Computed values

When Na2ScTiS4 in P2/m is calculated with r2SCAN, the average nearest-neighbor distance at the 6-coordinate S site is 2.690 angstrom.
We ran PBEsol on Pb3ZrTiRuO9 in Amm2 and found that its net spin moment is 0.12 Bohr magnetons per atom.
We ran r2SCAN on MnRuCo3Ni3 in Amm2 and found that its N(E) within ~0.2 eV of EF is 0.878 states/eV per atom, its spin polarization P close to the Fermi level is -28.22 % and its highest spin magnetic moment among all atomic sites is 3.453 μ_B.
We ran PBEsol on Ca4SbBr5 in C2/m (+1.5% uniaxial strain along [010]) and found that its computed electronic band gap is 1.33 eV.
When V2O3 in C2/m is calculated with PBEsol+DMFT, the computed electronic band gap is 0.00 eV. When V2O3 (phase not stated) is measured, the band gap is 0.66 eV (70 K).
When ordered Sn0.75Ge0.25Se in P2/c is calculated with r²SCAN-L, the cell volume per atom is 27.8 A^3/atom.
When Hf3SSe3Te2 in P3m1 is calculated with N12-SX, the computed electronic band gap is 0.00 eV.
When ThSi2-type BaGe2 in I41/amd is calculated with MACE-MPA-0 (machine-learned potential), the cell volume per atom is 28.9 A^3/atom. Experiment gives it a volume of 27.93 Å³/atom (diffraction).
When CH3Cl in Cmc21 (at 1.5 GPa) is calculated with r²SCAN+D3(BJ), the cell volume per atom is 10.2 A^3/atom.
We ran PBEsol+DMFT on Lu6MnAs2 in P-62m and found that its largest long-lived d-shell local moment in the paramagnetic state is 0.646 μ_B, its largest equal-time local magnetic moment of any d shell is 2.306 μ_B and its quasiparticle mass enhancement is 1.119.
We ran PBE0 on NaAgH2S2 in Pm and found that its computed lowest direct band-gap energy E_dir is 3.533 eV.
When CrCo2 in Cmcm (+1% biaxial strain in the (001) plane) is calculated with r2SCAN, the N(E) within ~0.2 eV of EF is 1.073 states/eV per atom, the E(ε) − E(0) is 3.749 meV atom⁻¹ and the mean biaxial stress (tension positive) is 5.651 GPa.
We ran PBEsol on ErPdO2 in R-3m (remark: doubtful) and found that its N(E) within ~0.2 eV of EF is 1.655 states/eV per atom, its mean magnitude of the group velocity on the Fermi surface is 0.849 10⁵ m/s and its spin polarization P close to the Fermi level is -86.13 %.
We ran RPA@r²SCAN on ZrGe2 in P6/mmm and found that its formation energy is -0.06 eV/atom.
When NbC in P63/mmc is calculated with r2SCAN, the vt (polycrystal) is 4.575 km s⁻¹ and the Debye temperature (elastic) is 677.4 K. Experiment gives NbC (NaCl type, Fm-3m) a Debye temperature of 637 K (298 K, diffraction, X-ray Debye-Waller factors).
We ran r²SCAN+D3(BJ) on TaS2 in Fmm2 and found that its theoretical density is 6.900 g/cm^3, its average nearest-neighbour interatomic distance is 2.463 angstrom, its lattice parameter a is 3.327 angstrom, its b-axis length is 12.37 angstrom, its cell length c is 5.735 angstrom and its average nearest-neighbor distance at the 3-coordinate S site is 2.466 angstrom. In the lab, TaS2 (phase not stated) shows a density of 6.86 g/cm³.